Calculated properties

[HSE06] delafossite silver indium oxide in R-3m: lattice constant a = 3.300 Å, lattice constant c = 18.90 Å, density = 7.115 g/cm³, mean distance to the nearest neighbour = 2.108 Å, shortest distance from In to its first shell of neighbours = 2.184 Å, longest distance from In to its first shell of neighbours = 2.184 Å [expt.: a = 3.277, c = 18.878 Å (diffraction)]
[r2SCAN] Pt5ZnP in P4/mmm: lattice constant a = 3.891 Å, lattice constant c = 6.949 Å, density = 16.92 g/cm³, mean distance to the nearest neighbour = 2.521 Å, shortest distance from Pt to its first shell of neighbours = 2.429 Å, longest distance from Pt to its first shell of neighbours = 2.805 Å
[r2SCAN] MnNi2 in C2/m, +2.25% uniaxial strain along [010]: lattice constant a = 4.271 Å, lattice constant b = 7.844 Å, lattice constant c = 2.554 Å, density = 8.304 g/cm³, mean distance to the nearest neighbour = 2.489 Å, shortest distance from Mn to its first shell of neighbours = 2.520 Å
[r2SCAN] AuGeSb in F-43m: lattice constant a = 6.548 Å, density = 9.259 g/cm³, mean distance to the nearest neighbour = 2.835 Å, shortest distance from Au to its first shell of neighbours = 2.835 Å, longest distance from Au to its first shell of neighbours = 2.835 Å
[PBEsol] CrAu2 in Pnma, under an applied pressure of 12 GPa: lattice constant a = 4.805 Å, lattice constant b = 4.548 Å, lattice constant c = 8.255 Å, density = 16.42 g/cm³, mean distance to the nearest neighbour = 2.713 Å, shortest distance from Au to its first shell of neighbours = 2.694 Å
[PBEsol] RuIrCo in P3m1: lattice constant a = 2.665 Å, lattice constant c = 12.43 Å, density = 15.29 g/cm³, mean distance to the nearest neighbour = 2.556 Å
[r2SCAN] Mo3GaC2 in P6_3/mmc: lattice constant a = 3.068 Å, lattice constant c = 18.20 Å, density = 8.539 g/cm³, mean distance to the nearest neighbour = 2.223 Å
[r2SCAN] Ti4Si2CN in P-3m1: lattice constant a = 3.010 Å, lattice constant c = 12.79 Å, density = 4.527 g/cm³, mean distance to the nearest neighbour = 2.239 Å